Computed values

formula	symmetry	case	method	remark	result	expt.
Tl2LaAcTe3Se	Pm	-	PBEsol	-	computed Eg 1.0 eV	-
Ni3CuAl2	P3m1	+2.4% biaxial strain in the (11-20) plane	EAM (force field)	doubtful: it relaxed to a cell whose proportions differ from the given one's by over 8%	V/N 13 A^3/atom	-
Cd2PbSTe2	Imm2	(001) biaxial strain, ε = +0.5%	HSE06	-	computed Eg 1.6 eV	-
Lu2S3	R-3m	-	r²SCAN+D3(BJ)	-	orientationally averaged effective hole mass (harmonic average) 0.781 mₑ	-
Ba2CoPO6	Fm-3m	spins alternating (001) planes	r2SCAN	doubtful: the result may have an error that comes from the set-up or the analysis	maximum atom-resolved spin moment 2.781 Bohr magnetons	-
BiPd6Pb	P4/mmm	-	LDA	doubtful: it includes the strain energy of another functional's geometry	E_form -0.2 eV per atom	-
InSbSnTe4	-	two-dimensional structure	MS2	doubtful	conduction band minimum below the vacuum level 4.4 eV	-
Ruddlesden-Popper TiSr2O4	I4/mmm	+4.5% [110] uniaxial strain	HSE03	-	computed lowest direct bandgap 3.235 eV	-
AlRu5Mo4	P4/mmm	+0.75% shear, axes [100] and [001]	r2SCAN	-	nearest-neighbor distance averaged over all atoms 2.664 Å; shortest Mo nearest-neighbour distance 2.661 Å; maximum first-shell bond length around molybdenum 2.826 Å	-
RuKO3	P2_1/c	-	r2SCAN	doubtful	computed Eg 0.8 eV	-
SrNa2Se2	P-3m1	-	PBEsol	-	orientationally averaged effective hole mass (harmonic average) 1.280 mₑ; Voigt–Reuss–Hill shear modulus 19.61 GPa; Hill-averaged Young's modulus 49.21 GPa; C11 59.39 GPa; C12 21.80 GPa	-
MoBa2O5	I4mm	-	HSE06	-	E_form -2.6 eV per atom	-
C4Se6	P2_1/c	pressurized to 2 GPa	SG4	-	computed Eg 1.0 eV	-
Ni4Pd	C2/m	-	EAM (force field)	-	Voigt–Reuss–Hill shear modulus 62.18 GPa; Hill-averaged Young's modulus 165.2 GPa; Poisson's ratio (Voigt–Reuss–Hill average) 0.328; polycrystalline longitudinal sound velocity 5.032 km s⁻¹; vt (polycrystal) 2.544 km s⁻¹; Debye temperature ΘD from the average sound velocity 373.0 K	-
CaRb2Br4	I4/mmm	-	r2SCAN	-	E_form -2.2 eV per atom	-
Ge2H4O2SSe	Pc	at 4 GPa	RS-DDH	-	computed lowest direct bandgap 4.387 eV	-
C5H5Br2N	Pca2_1	pressurized to 4.5 GPa	vdW-DF3-opt2	-	V/N 11 A^3/atom	C5H5Br2N (Pca21) at ambient pressure: volume = 13.58 Å³/atom (297 K, diffraction)
TiVHf2S8	P-3m1	-	HSE06+D3(BJ)	doubtful: the gap is so narrow that the bands may be inverted	electron band mass 0.11 mₑ	-
Pd3Ca2O5	Cmmm	pressurized to 15 GPa	r2SCAN	doubtful	near-Fermi-level density of states (DOS, window half-width ≈ 0.2 eV) 0.385 states/eV per atom	-
PtAl2Ti	P4/mmm	-	PBEsol+DMFT	-	largest local d moment surviving at long times in the paramagnet 0.161 Bohr magnetons; largest instantaneous d-shell moment m_inst 1.641 Bohr magnetons; QP mass enhancement 1.140	-
rhombohedral S	-	pressurized to 2 GPa	r²SCAN+D3(BJ)	-	computed lowest direct bandgap 2.118 eV	-
PdCaO3	P6_3mc	in the CaNiO3 lattice	r²SCAN+rVV10	-	electron band mass 1.04 mₑ	-
HgSnS	P21/m	-	r2SCAN	doubtful: it includes the strain energy of another functional's geometry	E_form -0.2 eV per atom	-
In4Mn2Sc	I4/mmm	-	PBEsol	without LO-TO splitting	highest-frequency Γ mode without LO–TO splitting 214 cm-1	-
YAlCl6	C2	-2% biaxial strain in the (001) plane	rev-vdW-DF2	-	orientationally averaged effective hole mass (harmonic average) 1.731 mₑ; total energy per atom referenced to zero strain 4.825 meV/atom; average in-plane stress (tensile positive) -1.295 GPa	-
AlGa4In3As8	Pm	(010) biaxial strain, ε = +1%	GW (G0W0 from r²SCAN)	-	computed lowest direct bandgap 0.592 eV	-
Al3CuPt	I4mm	-	HSE06	-	near-Fermi-level density of states (DOS, window half-width ≈ 0.2 eV) 0.172 states/eV per atom	-
Ir4TiGe3	I4/mmm	-	PET-OMat-S (machine-learned potential)	-	E_form -0.2 eV per atom	-
CsCl-type AlIr	-	-	r2SCAN	-	V/N 13 A^3/atom	-
NOF	P2_12_12_1	-	PBEsol+D3(BJ)	doubtful: it includes the strain energy of another functional's geometry	E_form -0.5 eV per atom	-
BiInAgNi3	P-6m2	-	OFR2	-	near-Fermi-level density of states (DOS, window half-width ≈ 0.2 eV) 0.576 states/eV per atom	-
InSb3S2Te4	Pm	-	HSE06+D3	-	shortest In nearest-neighbour distance 2.522 Å; maximum first-shell bond length around indium 3.511 Å	-